Calculated properties

When HgN4H8Cl2 (C2/m) (on the lattice of ZnN4H8Cl2) is calculated with DD-r²SCANH, the strong-absorption onset (α = 10 μm⁻¹) is 6.981 eV, the reflectance at 589 nm is 7.490 %, the index of refraction at 589 nm is 1.754, the k at 589 nm is 0.000, the index of refraction at 193 nm is 2.074 and the k at 193 nm is 0.052.

We ran LDA on Cd1 Cu2 S2 Se2 Si1 (No. 5) and found that its average electron effective mass is 0.10 m_e.

We ran PBEsol on Ti8NiCu3 (P4/mmm) and found that its calculated band gap is 0.00 eV.

We ran r²SCAN+rVV10 on Fe1 Ge2 Sc1 Ta1 (No. 12) and found that its enthalpy of formation is -0.40 eV atom⁻¹.

We ran r2SCAN on ordered MgS₀.₈Te₀.₂ (No. 82) and found that its average volume per atom is 24.4 Å3/atom.

When Cu1 P1 Pd5 (No. 123) is calculated with PBEsol+DMFT, the maximum dynamically screened moment of a d shell in the paramagnetic state is 0.017 Bohr magnetons, the maximum equal-time d-shell moment is 0.704 Bohr magnetons and the quasiparticle mass enhancement is 1.022.

We ran HSE06 on Br1 Ca4 Cl1 H6 (No. 12) (under uniaxial strain of -1.5% in the [010] direction) and found that its a-axis length is 15.09 Å, its lattice parameter b is 3.821 Å, its length of lattice vector c is 6.778 Å, its mass density is 2.674 g/cm^3, its mean distance to the closest neighbouring atom is 2.403 Å and its shortest Cl–neighbor distance in the first coordination shell is 3.030 Å.

When Y2SnC (P63/mmc) is calculated with PBEsol, the enthalpy of formation is -0.61 eV atom⁻¹.

When Al1 Co2 Sn1 (No. 123) (P4/mmm ordering, 67% unlike pairs) is calculated with SCAN+rVV10, the D(E) averaged from about 0.4 eV below to about 0.4 eV above EF is 0.300 states/eV per atom, the electron spin polarization in an energy window around EF is 16.00 % and the largest local spin magnetic moment μ_spin is 0.840 Bohr magnetons.

When Be1 C1 N2 (No. 122) ((001) biaxial strain, ε = -0.75%) is calculated with PET-MAD-S 1.6 (machine-learned potential), the average volume per atom is 9.3 Å3/atom.

We ran PET-MAD-S 1.6 (machine-learned potential) on IrSe2 (Pa-3) and found that its Hill shear modulus is 56.44 GPa, its E_VRH is 146.5 GPa, its C11 is 198.5 GPa, its C12 is 81.65 GPa, its C44 is 55.14 GPa and its VRH Poisson's ratio is 0.298.

When S6 Sn3 Te2 Zr1 (No. 156) is calculated with r²SCAN+D3(BJ), the average volume per atom is 25.0 Å3/atom.

We ran MS-B86bl on As1 Ba1 Na1 (No. 189) and found that its enthalpy of formation is -0.91 eV atom⁻¹.

When O15 Sb3 Sr5 Ta1 (No. 156) is calculated with TPSSh, the calculated min. direct gap is 2.375 eV.

We ran PBEsol on Mn12Sn5 (R32) (on the lattice of Mn12Ge5) and found that its D(E) averaged from about 0.4 eV below to about 0.4 eV above EF is 1.102 states/eV per atom, its electron spin polarization in an energy window around EF is 24.45 % and its largest local spin magnetic moment μ_spin is 1.514 Bohr magnetons.

When Ag1 Bi2 Cu4 Ni1 (No. 6) is calculated with PET-OMat-S (machine-learned potential), the enthalpy of formation is 0.13 eV atom⁻¹.

We ran G0W0+BSE on Ge2 H6 O2 S1 (No. 63) (under uniaxial strain of -0.75% in the [010] direction) and found that its electron–hole binding energy of the lowest direct excitonic state is 1.173 eV, its lowest optically allowed excitonic transition energy is 4.603 eV and its index of refraction n at a wavelength of 589 nm accounting for electron-hole attraction is 1.773.

We ran PBEsol on Co1 Ta1 (No. 221) (remark: not the ground state) and found that its net magnetic moment μ is 0.79 μB/atom.

We ran r2SCAN on B1 C3 Ga4 V8 (No. 160) ((0001) biaxial strain, ε = +1.6%) and found that its average volume per atom is 12.2 Å3/atom.

When Ag1 Ca2 Pd3 Sn4 (No. 115) is calculated with MACE-MPA-0 (machine-learned potential), the Hill shear modulus is 10.50 GPa, the E_VRH is 29.90 GPa, the C11 is 82.91 GPa, the C12 is 46.07 GPa, the C13 is 64.80 GPa and the C33 is 84.36 GPa.

When Co1 F3 Tl1 (No. 123) is calculated with PBEsol (remark: doubtful: it relaxed to a cell whose proportions differ from the given one's by over 8%), the D(E) averaged from about 0.4 eV below to about 0.4 eV above EF is 0.703 states/eV per atom and the largest local spin magnetic moment μ_spin is 2.536 Bohr magnetons.

When NdOI (P4/nmm) is calculated with HSE06+D3(BJ), the largest local spin magnetic moment μ_spin is 2.898 Bohr magnetons.

When Br3 I3 K2 S1 (No. 42) ((001) biaxial strain, ε = +0.8%) is calculated with rMS-RPBEl, the average electron effective mass is 0.33 m_e.

We ran vdW-DF-C09 on Ba1 Sn1 (No. 194) (remark: doubtful) and found that its D(E) averaged from about 0.2 eV below to about 0.2 eV above EF is 1.166 states/eV per atom and its average Fermi velocity is 3.742 10⁵ m/s.

When Ni7 Zn3 (No. 12) is calculated with LDA, the D(E) averaged from about 0.2 eV below to about 0.2 eV above EF is 1.042 states/eV per atom, the electron spin polarization in an energy window around EF is -27.82 % and the largest local spin magnetic moment μ_spin is 0.263 Bohr magnetons.

When carbon ditelluride (CTe₂) (No. 136) is calculated with rVV10 (remark: doubtful), the average electron effective mass is 0.53 m_e.

When CrGaF6 (P3) is calculated with PBEsol+U (remark: doubtful: it includes the strain energy of another functional's geometry), the energy relative to the ordered R-3 structure is 0.118 meV/atom.

We ran PBEsol on Al3 Ga3 N7 Sc1 (No. 8) (under uniaxial strain of -3% in the [010] direction) and found that its average volume per atom is 11.2 Å3/atom.

We ran PBEsol on tin carbide (SnC) (No. 186) (under uniaxial strain of +0.8% in the [11-20] direction) and found that its directionally averaged hole effective mass (harmonic mean) is 0.221 m_e, its E(ε) − E(0) is 0.649 meV/atom and its uniaxial stress (tension positive) is 1.841 GPa.

When H2 N1 Tl1 (No. 11) is calculated with r²SCAN+rVV10, the average volume per atom is 13.2 Å3/atom.

When Br2 I1 Li1 (No. 166) is calculated with PBEsol+D3, the average volume per atom is 28.3 Å3/atom.

We ran HSE06@PBE on ordered GaP₀.₆As₀.₄ (No. 5) and found that its calculated band gap is 2.08 eV. Experimentally, GaP0.6As0.4 (alloy, F-43m) has a band gap of 2.1 eV (300 K).